DFT results

crystal; symmetry; system; experiment; functional; remark; result
K₂MgC₂O₆; R3̄m, #166; -; -; WC; doubtful: it includes the strain energy of another functional's geometry; enthalpy of formation -2.0 eV per atom
Ta₂VN₃; P6̄, #174; -; -; DFT (r2SCAN); -; bulk modulus 299 GPa
B11 ZrAg; P4/nmm; +3.6% uniaxial strain along [110]; unstrained ZrAg (P4/nmm): volume = 19.85 Å³/atom (diffraction); rVV10; -; average volume per atom 21 Å3/atom
O3-NaRhO₂; R3̄m, #166; biaxially strained by -4.5% in the (0001) plane; -; WC; doubtful; hole eff. mass (directional harmonic avg.) 2.798 m0